crystal & symmetry & method & bulk modulus [GPa] & experimental value \\
\hline
AlIn$_2$NSb$_2$ & No. 156 & MACE-MPA-0 (machine-learned potential) & 51 & - \\
ordered Hg$_{0.25}$Zn$_{0.75}$S$_{0.5}$Te$_{0.5}$ & No. 156 & Stillinger-Weber (force field) & 80 & - \\
B2 InPd & - & SevenNet-l3i5 (machine-learned potential) & 115 & - \\
Hf3Pd2Si3 & Cmcm & SevenNet-0 (machine-learned potential) & 159 & - \\
ordered Cd$_{0.5}$Zn$_{0.5}$S$_{0.5}$Se$_{0.5}$ & No. 25 & PBE & 56 & - \\
C40 niobium disilicide & - & PET-OMat-S (machine-learned potential) & 171 & bulk modulus = 191.5 GPa (single crystal, resonant ultrasound spectroscopy) \\
3R-gallium(II) selenide & - & PBE+D3(BJ) & 31 & GaSe (P-6m2): bulk modulus = 34 GPa (give or take 2, by compression) \\
IrPtMnCo$_2$Al$_5$ & No. 6 & PET-OMat-S (machine-learned potential) & 174 & - \\
Ag$_8$LuRbSb$_4$ & No. 12 & PET-OMAD-S (machine-learned potential) & 58 & - \\
CdInGaS4 & P222 & PBEsol+D3(BJ) & 49 & - \\
MnCrO$_3$ & No. 146 & PET-OMat-S (machine-learned potential) & 175 & - \\
Hg$_3$SSe$_2$ & No. 119 & r2SCAN & 52 & - \\
CuGaS$_2$ (copper gallium disulfide) & No. 194 & MACE-MPA-0 (machine-learned potential) & 71 & CuGaS2 (chalcopyrite, I-42d): bulk modulus = 97 GPa \\
Sn$_3$CaBa$_2$O$_9$ & No. 123 & MACE-MPA-0 (machine-learned potential) & 139 & - \\
InAuS$_2$ & No. 156 & MACE-MPA-0 (machine-learned potential) & 32 & - \\
IrRhCo2 & Cm & PET-OMat-S (machine-learned potential) & 145 & - \\